Calculated properties

orthorhombic silicon disulfide (Ibam)
functional: r2SCAN+rVV10
lattice constant a: 5.529 Å
lattice constant b: 9.558 Å
lattice constant c: 5.524 Å
measured: a = 5.564 Å (structure determination, on the paper's own axes)

ordered LaPt2Ge0.5Si1.5 (P-4m2), N_i⁰ defect, supercell size: 30 atoms, reference: pure elements
functional: PET-OMAD-S (machine-learned potential)
formation energy: 0.1 eV